Calculated properties

compound	space group	case	experimental value	method	remark	result
C	Fd-3m	+3.38% shear strain between [001] and [110]	unstrained C (diamond, Fd-3m): static permittivity 5.6 (at MHz)	DFT-r2SCAN	-	static dielectric constant 6
Mn2PrSiGe	Cmcm	-	-	DFT-PBEsol	-	density 7.360 g/cm³; mean distance to the nearest neighbour 2.485 Å; lattice constant a 5.537 Å; lattice constant b 10.35 Å; lattice constant c 5.534 Å; mean distance from Si to its 5 nearest neighbours 2.371 Å
RbLiI2	Cmcm	-	-	DD-r2SCANH	-	calculated band gap 6.3 eV
ordered In2.5Ga0.5PBi2	C2	-	-	PET-OMat-S (machine-learned potential)	-	bulk modulus 37 GPa
WNbTa2Se6	R3	-	-	PET-OMAD-S (machine-learned potential)	doubtful: the cell is unstable against strain in DFT	elastic constant C44 109.3 GPa; Poisson's ratio (Hill average) 0.285; longitudinal speed of sound in a polycrystal 4.636 km/s; transverse speed of sound in a polycrystal 2.544 km/s; elastic Debye temperature 313.4 K
Na2AsPS4	P1	-	-	DFT-r2SCAN	-	static dielectric constant 7
Sn3Ga7	C2/m	-	-	DFT-PBEsol	doubtful	density of states within about 0.2 eV of the Fermi level 0.382 states/eV per atom
Sn2Zn4AuCuLa2	Amm2	-	-	DFT-HSE06	-	calculated band gap 0.0 eV
MgBe3P2N6	P1	-	-	DFT-r2SCAN	-	mean distance from Be to its 4 nearest neighbours 1.781 Å
Nb5W	C2/m	keeping the WMo5 lattice	-	DFT-PBEsol	-	density of states within about 0.2 eV of the Fermi level 1.044 states/eV per atom
BaSi2	P6_3/mmc	-	BaSi2 (P-3m1): volume 25.20 Å³/atom (diffraction)	DFT-PBEsol	-	volume 24 Å³ per atom
BiHgRbBr3Cl3	P1	-	-	MACE-MPA-0 (machine-learned potential)	-	volume 39 Å³ per atom
Sr2OIBr	Ima2	-	-	DFT-HSE06	-	volume 31 Å³ per atom
Ca4HgO5	I4/m	-	-	MACE-MPA-0 (machine-learned potential)	-	elastic constant C44 62.74 GPa; Poisson's ratio (Hill average) 0.285; longitudinal speed of sound in a polycrystal 5.698 km/s; transverse speed of sound in a polycrystal 3.122 km/s; elastic Debye temperature 427.5 K
Li2O	Pnma	uniaxially strained by +0.5% along [010]	unstrained Li2O (Fm-3m): volume 8.18 Å³/atom (diffraction)	rigid-ion Morse (force field)	-	volume 8 Å³ per atom
InCuPtMg	F-43m	-	-	PET-OMAD-S (machine-learned potential)	-	volume 16 Å³ per atom
ordered Mg0.25Cd0.5Hg0.25Te	P-42m	pressurized to 4 GPa	-	SG4	-	calculated smallest direct gap 0.895 eV
Si4GeC3	P-43m	biaxial ε_∥ = +0.8%, (001) plane	-	DFT-r2SCAN	-	density 3.588 g/cm³; mean distance to the nearest neighbour 2.001 Å; shortest distance from C to its first shell of neighbours 1.971 Å; longest distance from C to its first shell of neighbours 1.975 Å; strain normal to the (001) plane -0.551 %
HfZr4	Immm	+2% biaxial strain in the (010) plane, other dimensions held	-	DFT-r2SCAN	-	density of states within about 0.2 eV of the Fermi level 0.839 states/eV per atom; energy relative to the unstrained cell 13.25 meV/atom; mean in-plane stress, positive in tension 4.438 GPa
stannite-type SnCdCu2Se4	-	biaxial ε_∥ = -3.6%, (100) plane	unstrained SnCdCu2Se4 (tetragonal, I-42m): band gap 0.89 eV	DFT-HSE06	-	calculated smallest direct gap 0.658 eV; energy relative to the unstrained cell 13.36 meV/atom; mean in-plane stress, positive in tension -2.392 GPa
SrPd4In	F-43m	-	-	DFT-r2SCAN	-	phonon-limited resistivity at 300 K 43 μΩ cm
WTi2Ge2Si4	C222	-	-	DFT-PBEsol	without LO-TO splitting	highest zone-center phonon 411 cm⁻¹
BAlPSb	R3m	-	-	DFT-PBEsol	-	bulk modulus 90 GPa
BaSr2Ga3Sn3H3	R3	-	-	MACE-MPA-0 (machine-learned potential)	-	bulk modulus 38 GPa
ordered MoS0.25Se1.75	P3m1	-	-	DFT-HSE06	-	calculated band gap 0.0 eV
Ga2CuIr2CoTi2	P-4m2	-	-	MACE-MPA-0 (machine-learned potential)	-	lowest optical phonon at the zone centre (negative if imaginary) 53.06 cm⁻¹
NiBaPF	P4/nmm	biaxial ε_∥ = -1.6%, (001) plane	-	DFT-r2SCAN	-	volume 18 Å³ per atom
Sn4HfS6Se4	P3m1	-	-	r2SCAN+D3(BJ)	-	electron effective mass 0.46 electron masses
ordered Hg0.25Cd0.75Se0.75Te0.25	P3m1	-	-	DFT-HSE06	-	calculated band gap 0.5 eV
Hf4CN2	I-4m2	-	-	DFT-PBEsol	-	elastic constant C33 442.9 GPa; elastic constant C44 120.5 GPa; Poisson's ratio (Hill average) 0.288; longitudinal speed of sound in a polycrystal 5.320 km/s; transverse speed of sound in a polycrystal 2.903 km/s; elastic Debye temperature 406.7 K
AlTi2W	P4_2/mmc	keeping the WMo2Al lattice	-	r2SCAN+SOC	-	density of states within about 0.2 eV of the Fermi level 1.219 states/eV per atom
stannite-type ZnCu2SiTe4	-	pressurized to 6 GPa	-	DFT-HSE06	-	volume 25 Å³ per atom